When the (010) surface of Si3CSn2 (Imm2) (5.9 Å film) is calculated with rSCAN, the E_vac − EF is 4.9 eV.

When a (100)-oriented film of LaCoSi (thickness: approx. 8 Å, indexing: ordered cell) is calculated with GGA-PBE, the E_vac − EF is 3.0 eV.

When the (100) surface plane of MoFeAl (#107) (d_slab = 5.7 Å) is calculated with GGA-PBEsol (remark: doubtful), the E_vac − EF is 4.3 eV.

When the (100) surface of TiNbO4 (I-4m2) (3.9 Å film) is calculated with GGA-PBEsol, the E_vac − EF is 4.0 eV.

When the (110) surface plane of tungsten digermanide (WGe₂) (#139) (d_slab = 7.0 Å) is calculated with GGA-PBE, the E_vac − EF is 4.4 eV.

When the (110) surface plane of Fe₃NiB₂ (#42) (d_slab = 5.4 Å) is calculated with GGA-PBEsol, the E_vac − EF is 4.5 eV.

When the (110) surface of B2 AgSc (Pm-3m) (7.2 Å film) is calculated with GGA-PBEsol, the E_vac − EF is 3.6 eV.

We ran PBE+D3(BJ) on a 2D sheet of tantalum disulfide (TaS₂) (#166) (2-layer slab) and found that its E_vac − EF is 5.1 eV. In the lab, TaS2 (P63/mmc) shows a work function of 5.6 eV.

When the (001) surface plane of marcasite-type nickel diantimonide (d_slab = 11.7 Å) is calculated with GGA-PBE, the E_vac − EF is 4.6 eV.

We ran BLYP on the (110) surface plane of ZrTi₂N₂O (#107) (d_slab = 10.9 Å) and found that its E_vac − EF is 2.2 eV.

We ran r²SCAN on a (110) film of GeSe2 (about 7 Å thick) and found that its E_vac − EF is 4.9 eV.

When the (001) surface plane of B11 TiCu (d_slab = 11.8 Å) is calculated with GGA-PBEsol, the E_vac − EF is 4.2 eV.

When the (0001) surface plane of Fe₃Ni₂ (#166) (d_slab = 8.1 Å) is calculated with GGA-PBE, the E_vac − EF is 3.8 eV.

When a (110)-oriented film of indium (In) (thickness ≈ 13 Å, Ta substituted for the outermost In) is calculated with r²SCAN, the E_vac − EF is 4.7 eV.

When the (010) surface plane of CoNiGe₂ (#31) (d_slab = 16.0 Å) is calculated with GGA-PBE, the E_vac − EF is 4.6 eV.

We ran r²SCAN on the (101̄0) surface plane of RhCo (#166) (d_slab = 5.3 Å) and found that its E_vac − EF is 4.6 eV.

We ran GGA-PBE on the (0001) surface plane of hexagonal niobium disilicide (d_slab = 10.9 Å) and found that its E_vac − EF is 4.0 eV. Experiment gives NbSi2 (P6222) a work function of 4.2 eV.

When the (001) surface of rock-salt YBi (Fm-3m) (6.3 Å film) is calculated with revPBE, the E_vac − EF is 3.8 eV.

When a 2D sheet of TiZrPTe₂ (#160) (2-layer slab) is calculated with DFT-LDA, the E_vac − EF is 5.3 eV.

When the (001) surface of FeB-type TiSi (Pnma) (5.0 Å film) is calculated with GGA-PBEsol, the E_vac − EF is 4.4 eV.

When the (100) surface plane of Hf₃ZrTi₂N₆ (#12) (d_slab = 9.4 Å) is calculated with GGA-PBEsol, the E_vac − EF is 3.1 eV.

When a (100)-oriented film of hafnia (HfO₂) (thickness ≈ 7 Å, Se substituted for the outermost O) is calculated with GGA-PBEsol (remark: doubtful), the E_vac − EF is 3.9 eV.

When a 2D sheet of HfVS₄ (#10) (1-layer-thick film) is calculated with GGA-PBE, the E_vac − EF is 5.9 eV.

We ran GGA-PBEsol on the (101̄0) surface plane of manganese bismuth (MnBi) (#194) (d_slab = 3.7 Å) and found that its E_vac − EF is 4.2 eV.

We ran GGA-PBE on the (110) surface plane of Fe₂Co (#67) (d_slab = 4.6 Å) and found that its E_vac − EF is 4.3 eV.

We ran GGA-PBEsol on the (110) surface plane of B2 ruthenium aluminide (#221) (d_slab = 12.6 Å) and found that its E_vac − EF is 4.8 eV.

We ran GGA-PBE on a (100)-oriented film of Y₃Ag₂ (thickness ≈ 8 Å, Au substituted for the outermost Ag) and found that its E_vac − EF is 3.4 eV.

When the (0001) surface plane of MoSnSi (#153) (d_slab = 4.7 Å) is calculated with GGA-PBEsol, the E_vac − EF is 4.4 eV.

We ran DFT-LDA on the (0001) surface plane of MoAlSi (#153) (d_slab = 4.4 Å) (remark: doubtful) and found that its E_vac − EF is 4.6 eV.

We ran GGA-PBEsol on the (100) surface plane of RhAuPb₄ (#97) (d_slab = 7.0 Å) and found that its E_vac − EF is 3.6 eV.

When the (100) surface of PbSn4Se5 (I4/mmm) (6.3 Å film) is calculated with GGA-PBEsol, the E_vac − EF is 4.2 eV.

We ran revPBE on the (100) surface plane of niobium diarsenide (NbAs₂) (#12) (d_slab = 12.2 Å) and found that its E_vac − EF is 4.4 eV.